DFT results

With vdW-DF, we obtain for In3GaP2As2 (space group P3m1) a volume of 28 A^3/atom.
With hybrid DFT (HSE06), we obtain for Cd₃FI₂P (space group Pm, #6) a volume of 33 A^3/atom.
Calculations on Ti3Ir2Pt (space group P4/mmm) (+1.2% biaxial strain in the (001) plane) with DFT (LDA) yield a volume of 15 A^3/atom.
Calculations on LiPSr (space group P6̄m2, #187) with DFT (r2SCAN) yield a volume of 22 A^3/atom.
With DFT (r2SCAN), we obtain for As₂BiGaIn₂ (space group Cm, #8) a volume of 29 A^3/atom.
With HISS, we obtain for H₂NiTi₂ (space group I4/mmm, #139) (remark: doubtful: it relaxed to a cell whose proportions differ from the given one's by over 8%) a volume of 9 A^3/atom.
With r²SCAN+D3(BJ), we obtain for laitakarite (Bi4Se3) (space group R-3m) (+2% biaxial strain in the (0001) plane) a volume of 31 A^3/atom. Experimentally, unstrained Bi4Se3 (R-3m) has a volume of 30.08 Å³/atom (diffraction).
With BLYP, we obtain for Pd2In3 (space group P-3m1) (-2.4% uniaxial strain along [0001]) a volume of 23 A^3/atom.
With SevenNet-0+D3(BJ) (machine-learned potential), we obtain for BeCd2Te3 (space group P3m1) a volume of 30 A^3/atom.
With OFR2, we obtain for ScSnZr (space group I4mm, #107) (remark: doubtful: it relaxed to a cell whose proportions differ from the given one's by over 8%) a volume of 22 A^3/atom.
Calculations on Mo₃Se₄Te₄W (space group P3m1, #156) with optB88-vdW yield a volume of 24 A^3/atom.
Calculations on La₃P₂S (space group Immm, #71) with WC yield a volume of 26 A^3/atom.
With DFT (r2SCAN), we obtain for AgIn₂Sn₂ (space group Fmm2, #42) a volume of 25 A^3/atom.
Calculations on potassium orthovanadate (K₃VO₄) (space group I4̄2m, #121) (-2% biaxial strain in the (001) plane) with DFT (PBEsol) yield a volume of 20 A^3/atom. Measurements on unstrained K3VO4 (I-42m) find a volume of 17.82 Å³/atom (diffraction).
With hybrid DFT (HSE06), we obtain for CuNi₂Zr (space group I4/mmm, #139) a volume of 13 A^3/atom.
Calculations on Co₂Ga₂Sr (space group I4/mmm, #139) with hybrid DFT (HSE06) yield a volume of 18 A^3/atom.